Computed values

When TiRh4Zn2In in P4/mmm is calculated with r2SCAN, the mean interband ε2 from 800 to 2500 nm is 27. When aleksite (PbBi₂Te₂S₂) is calculated with r2SCAN+rVV10, the electron effective mass is 0.15 m_e. When GaSiSe in R-3m is calculated with r2SCAN+rVV10, the bulk modulus is 40 GPa. When Y₈CoIr₂ in C2/m is calculated with r2SCAN, the resistivity times mean free path along worst axis is 48.2 ×10⁻¹⁶ Ω m². We ran r2SCAN on HfPTe in Immm and found that its permittivity at 633 nm (ε1) is 12 and its permittivity at 633 nm (ε2) is 9.4. We ran r2SCAN on La₃Pt₂Ga₃ in P6̄2m and found that its formation energy is -0.89 eV/atom. When LaTaON₂ in Pmc2₁ is calculated with HSE06, the computed band gap is 2.02 eV. In experiments on LaTaON2 (C2/m), the band gap is 1.99 eV (powder, diffuse reflectance). We ran r2SCAN on YCo₄B in P6/mmm and found that its log moment slope with log volume is 1.33 and its hydrostatic bulk modulus is 164 GPa. We ran r2SCAN+U on Rb₂KMn₂F₇ in I4/mmm and found that its volume is 16.5 Å³/atom. We ran r2SCAN on Mg₄Pd₇Pt in P1̄ and found that its states at the Fermi level per eV per atom of its element (Pd 4d) is 0.34 and its states at the Fermi level per eV per atom of its element (Pt 5d) is 0.47. We ran r2SCAN+U on BaMnO₄ in P2₁2₁2₁ and found that its quadrupole coupling size (Mn) is 70.1 MHz and its highest NQR line (Mn) is 20.7 MHz. We ran r2SCAN on MgAgAu₂Al₂ in P3̄m1 and found that its elastic constant (C11) is 198 GPa, its elastic constant (C12) is 95.0 GPa, its elastic constant (C13) is 68.5 GPa, its elastic constant (C33) is 123 GPa, its elastic constant (C44) is 25.3 GPa and its elastic constant (C14) is -0.9 GPa. We ran r2SCAN on TlAgCd₂F₈ in Pmmm and found that its interband ε2 (3 eV) is 0.12 and its interband ε2 (5 eV) is 1.1. When Sr4Pd3Ag in Pmm2 is calculated with r2SCAN, the elastic constant (C11) is 58.7 GPa, the elastic constant (C12) is 31.2 GPa, the elastic constant (C13) is 24.9 GPa, the elastic constant (C22) is 62.1 GPa, the elastic constant (C23) is 33.1 GPa and the elastic constant (C33) is 59.1 GPa. We ran r2SCAN on Ca₂MgNi₂ in Immm and found that its formation energy is -0.09 eV/atom. When NaInSiF6 in P312 is calculated with r2SCAN, the electron mass (in the ab plane) is 0.85 m_e and the electron mass (along c) is 1.4 m_e. We ran r2SCAN on Ti2InGa in P4/mmm and found that its elastic constant (C11) is 210 GPa, its elastic constant (C12) is 65.7 GPa, its elastic constant (C13) is 76.1 GPa, its elastic constant (C33) is 187 GPa, its elastic constant (C44) is 93.0 GPa and its elastic constant (C66) is 42.1 GPa. When CuPtPS₂ in Cmc2₁ is calculated with r2SCAN, the electron mass (along c) is 0.45 m_e, the electron mass (along a) is 0.47 m_e and the electron mass (along b) is 0.64 m_e. We ran r2SCAN on Sc2TiMnSi2 in P-4m2 and found that its magnetic moment is 0.23 μB/atom. We ran r2SCAN on ThH₂Po in Pmmn and found that its quadrupole coupling size (H) is 0.034 MHz, its highest NQR line (H) is 0.025 MHz, its field gradient Vzz (Po) is 20.6 ×10²¹ V/m² and its field gradient's asymmetry (Po) is 0.11. We ran r2SCAN+rVV10 on Sr2CeI6 in C2/m and found that its states at Fermi level with spin-orbit coupling is 0.43 per eV per atom. We ran r2SCAN on Au₂In₂Ga in P2₁/m and found that its formation energy is -0.20 eV/atom. When BaLa2Si6 in P6/mmm is calculated with r2SCAN, the colour CIELAB (L*) is 80, the colour CIELAB (a*) is -1, the colour CIELAB (b*) is 12 and the colour CIELAB (C*) is 12. We ran r2SCAN on CaAu in Cmcm and found that its shear modulus is 20.0 GPa, its Young's modulus is 53.2 GPa, its Poisson ratio is 0.33, its density is 7.81 g/cm³, its hydrostatic bulk modulus is 52.1 GPa and its universal anisotropy index is 0.39.